Computed values

At the PET-OMat-S (machine-learned potential) level, SnPb4Ge5 (space group Imm2) shows a minimum optical phonon frequency ω_min at the Γ point (imaginary modes negative) of 33.36 cm⁻¹.
According to GGA-PBE, Mg6GaSb (space group P-6m2) has a V/N of 21.8 Å^3/atom.
According to r²SCAN, TaPV2O10 (space group Pm) (remark: doubtful) has an effective mass of electrons of 4.93 m_0.
According to LDA, Ni2Ge (space group P63/mmc) has a density of electronic states g(E) within roughly 0.2 eV on either side of the Fermi level of 0.574 states/eV per atom.
At the GGA-PBE level, TiTa2Nb2N5 (space group R3m) (P = 8 GPa) shows a change in cell volume of -2.457 %.
According to HSE06@PBE, In3AlP4 (space group Pm) has a calculated Eg^dir of 1.897 eV. In the lab, In3AlP4 (alloy, P63mc) shows a band gap of 2.05 eV (nanostructure, 300 K, cathodoluminescence).
According to GGA-PBEsol, HfSi2O6 (space group C222) (at 3 GPa) has a unit-cell parameter a of 5.142 Å, a unit-cell edge length b of 9.701 Å, a c-axis length of 5.945 Å, a density of 3.703 g cm⁻³, a nearest-neighbor distance averaged over all atoms of 1.647 Å and an average distance from the Hf site to its 4 nearest neighbors of 1.917 Å.
According to PBE+D3(BJ), WMoSe2Te2 (space group Pm) has a distance from molybdenum to the closest atom in its first coordination shell of 2.516 Å and a maximum distance from Mo to its first-shell neighbors of 2.840 Å.
At the GGA-PBEsol level, GaSc3N4 (space group C2/m) shows a formation energy per atom of -1.57 eV atom⁻¹.
At the r²SCAN level, Y2NiSi4O12 (space group C2/m) shows a net spin moment of 0.10 Bohr magnetons per atom.
According to MACE-MPA-0 (machine-learned potential), HfMn3Fe3SiGe5 (space group P2) (+1.6% biaxial strain in the (100) plane) has a V/N of 14.1 Å^3/atom.
At the GGA-PBEsol level, SnSi3Ge4 (space group Amm2) shows a unit-cell parameter a of 4.021 Å, a unit-cell edge length b of 8.056 Å, a c-axis length of 11.39 Å, a density of 4.443 g cm⁻³, a nearest-neighbor distance averaged over all atoms of 2.430 Å and a distance from germanium to the closest atom in its first coordination shell of 2.385 Å.
At the RPBE level, Rh2NiCu2Al5 (space group C2/m) (-1.6% [010] uniaxial strain) shows a V/N of 14.3 Å^3/atom.
According to r²SCAN, Li2GeMoSe6 (space group R-3) has a calculated energy band gap of 0.00 eV.
At the rVV10 level, TiMoS2Se2 (space group P3m1) (+4.5% biaxial strain in the (0001) plane) shows a strain energy of 46.15 meV/atom and a ⟨σ∥⟩ (tension positive) of 7.430 GPa.
At the GGA-PBE level, Pd5Ge2Si3 (space group C2/m) (P = 4 GPa) (remark: doubtful: the average over energy may be far from the value at the Fermi level itself, and can even change the other way) shows a density of electronic states g(E) within roughly 0.2 eV on either side of the Fermi level of 0.323 states/eV per atom.
According to GGA-PBEsol, LaCuOSe (space group P4/nmm) ((001)-plane biaxial strain: +2%) has a strain energy of 6.203 meV/atom and a ⟨σ∥⟩ (tension positive) of 2.836 GPa.
According to rigid-ion Morse (force field), SnGe2SiO8 (space group C2/m) ((001)-plane biaxial strain: +1.5%) has a V/N of 9.9 Å^3/atom.
According to GGA-PBEsol, TiPtSi2 (space group P21/m) ((001)-plane biaxial strain: +2.25%) has a maximum distance from Ti to its first-shell neighbors of 2.992 Å and a lattice strain perpendicular to the (001) planes of -2.149 %.
According to GGA-PBE, Hf2Ti2Si3Ge (space group Pm) (+3.6% shear deformation between [001] and [010]) has a density of electronic states g(E) within roughly 0.2 eV on either side of the Fermi level of 0.287 states/eV per atom, a strain energy of 9.237 meV/atom and a τ_shear of 4.998 GPa.
At the PBE0@PBE level, zinc-blende BeO (+1.6% (111) biaxial strain, out-of-plane dimension fixed) shows a calculated Eg^dir of 9.534 eV. Measurements on unstrained BeO (wurtzite, P63mc) find a band gap of 10.59 eV.
At the GGA-PBEsol level, LiScO2 (space group R-3m) (remark: doubtful) shows a direction-averaged hole mass mh (harmonic mean) of 1.516 m_0.
According to optB86b-vdW, ZrMoN2 (space group P-3m1) ((11-20)-plane biaxial strain: +1%) has a calculated energy band gap of 0.00 eV.
At the GGA-PBE level, ZrTi3O8 (space group C222) shows a density of 4.042 g cm⁻³, a nearest-neighbor distance averaged over all atoms of 1.956 Å, a unit-cell parameter a of 5.448 Å, a unit-cell edge length b of 10.03 Å, a c-axis length of 5.456 Å and an average distance from the Zr site to its 6 nearest neighbors of 2.083 Å.
According to LAK, MoCrO6 (space group Amm2) ((001)-plane biaxial strain: +1.5%) has a direction-averaged hole mass mh (harmonic mean) of 1.542 m_0.
At the GGA-PBEsol level, Cr3Si-type Mo3Os (+2.4% (001) biaxial strain, out-of-plane dimension fixed) shows a nearest-neighbor distance averaged over all atoms of 2.574 Å, a distance from osmium to the closest atom in its first coordination shell of 2.777 Å and a maximum distance from Os to its first-shell neighbors of 2.828 Å.
According to PET-OMat-S (machine-learned potential), YIn2N3 (space group Immm) ((001)-plane biaxial strain: -0.8%) has a strain energy of 1.986 meV/atom and a ⟨σ∥⟩ (tension positive) of -2.935 GPa.
According to GGA-PBEsol, a nanosheet of Ge2MoCrS6 (remark: not the ground state) has a net spin moment of 0.49 Bohr magnetons per atom.
At the PW91 level, GaAl2Sb3 (space group P3m1) (P = 3 GPa) shows a calculated energy band gap of 0.71 eV.
At the PBE+D3(BJ) level, Sn3SiSe8 (space group P-3m1) (-2.25% (0001) biaxial strain, out-of-plane dimension fixed) shows a strain energy of 12.10 meV/atom and a ⟨σ∥⟩ (tension positive) of -3.597 GPa.
At the PET-OMat-S (machine-learned potential) level, Nb2CN (space group P3m1) (+2.4% [1-100] uniaxial strain) (remark: doubtful: it relaxed to a cell whose proportions differ from the given one's by over 8%) shows a V/N of 14.1 Å^3/atom.
At the WC level, Ta2CN (space group P4/nmm) (+1% biaxial strain in the (100) plane) shows a density of electronic states g(E) within roughly 0.2 eV on either side of the Fermi level of 0.348 states/eV per atom, a strain energy of 4.091 meV/atom and a ⟨σ∥⟩ (tension positive) of 6.064 GPa.